DFT (PBEsol) predicts that a neutral N monovacancy (V_{N}) (next to 1 Si) in ZnSiN2 (space group #156) (36-atom cell, from the pure elements) (remark: doubtful: it includes the strain energy of another functional's geometry) has a formation energy E_f of 2.0 eV.
DFT (PBE) gives Sn3PbTe4 (space group #221) a ρ_calc of 6.642 g/cm3, a nearest-neighbor distance averaged over all atoms of 3.225 angstrom, a lattice constant a of 6.451 angstrom, an average distance from Sn to its 6 nearest neighbors of 3.225 angstrom and an average distance from Pb to its 6 nearest neighbors of 3.225 angstrom.
DFT (LDA) predicts that a sheet of WPCl (remark: doubtful) has an IP of 6.6 eV.
PET-MAD-S 1.6 (machine-learned potential) predicts that NiAs-type NiSb has a cell volume per atom of 17 Å3/atom. Experimentally, it has a volume of 17.28 Å³/atom (diffraction).
DFT (PBE) predicts that YAgPb (space group P-62m) has a formation energy from the elements of -0.4 eV atom⁻¹.
SevenNet-l3i5+D3(BJ) (machine-learned potential) gives a neutral K monovacancy (V_{K}) in KNbO3 (space group #38) (30-atom cell, from the pure elements) a formation energy E_f of 4.7 eV.
DFT (r2SCAN) predicts that Cr2F5 (space group #15) has a max. atomic spin moment m_s of 3.041 μB. In the lab, it shows an ordered moment of 2.66 μB (for Cr, 2 K, neutron powder diffraction).
DFT (PBE) gives a neutral Mg-on-Pt antisite in LiMg2Pt (space group R-3m) (under +2% of biaxial strain in the (111) plane, 32-atom cell) a near-Fermi-level density of states (DOS, window half-width ≈ 0.4 eV) of 0.365 states/eV per atom.
DFT (LDA) gives a Se-for-S substitution (Se_{S}) (site 2 of 5) in a sheet of Hf2Zr3S10 (1 in 20) an IP of 6.6 eV.
HSE06@PBE gives an atomically thin sheet of BiSbS3 (space group #62) (1 layer) a calculated E_g of 2.1 eV.
DFT (LDA) predicts that a neutral O interstitial in Al2InGaO6 (space group P-3m1) (30-atom cell, from the pure elements) (remark: doubtful: it includes the strain energy of another functional's geometry) has a formation energy E_f of 0.8 eV.
DFT (LDA) predicts that the (001) Na4ZnCdS4 surface (space group #23) (21.8 Å film) (remark: doubtful: it includes the strain energy of another functional's geometry) has a specific surface energy of 0.4 J m-2.
WC gives HfWN (space group #157) a near-Fermi-level density of states (DOS, window half-width ≈ 0.4 eV) of 0.310 states/eV per atom.
DFT (PBE) gives the (100) surface of FeCoB2 (space group Pmn21) (7.5 Å film) a magnetic moment of 0.3 Bohr magnetons per atom.
r2SCAN+rVV10 predicts that the (110) Pb5S4Te surface (space group #12) (8.2 Å film) has an IP of 4.8 eV.
PET-MAD-S 1.6 (machine-learned potential) predicts that LaWB4 (space group #65) has a cell volume per atom of 11 Å3/atom.
SevenNet-l3i5+D3(BJ) (machine-learned potential) gives a Sb-for-Se substitution (Sb_{Se}) (next to 3 Mo) in Mo3WS4Se4 (space group #160) (1 in 8) a substitution energy of 1.4 eV.
PET-MAD-S 1.6+D3(BJ) (machine-learned potential) predicts that a neutral In interstitial in Y2ScInN4 (space group R3m) (32-atom cell, from the pure elements) has a formation energy E_f of 9.2 eV.
rev-vdW-DF2 predicts that a Sb-for-Te substitution (Sb_{Te}) (site 1 of 3) in MoVSeTe3 (space group #156) (1 in 12) has a substitution energy of 1.1 eV.
hybrid DFT (HSE06) gives a sheet of GeSb2Se4 (space group R3m) (1 layer) a calculated E_g of 0.3 eV.
MS2 predicts that the (001) surface of scheelite-type CaMoO4 (space group I41/a) (8.7 Å film) has an electron affinity (EA) of 4.2 eV.
HSE03 gives YScO3 (space group #2) a calculated largest eigenvalue gap in the neighborhood of the Fermi level of 5.524 eV and a calculated HOMO-LUMO energy gap ΔE_HL of 5.524 eV. As measured, YScO3 (amorphous) has a band gap of 6.0 eV (film).
PBE+D3(BJ) predicts that an atomically thin sheet of Zr2N2ClBr (space group #160) (1 layer) has a nearest-neighbor distance averaged over all atoms of 2.364 angstrom, a vertical height h between the lowest and highest atoms of 6.405 angstrom and a lattice constant a of 3.618 angstrom.
DFT (PBEsol) predicts that the (100) HfTiCSi surface (space group #31) (6.1 Å film) has a near-Fermi-level density of states (DOS, window half-width ≈ 0.2 eV) of 0.853 states/eV per atom.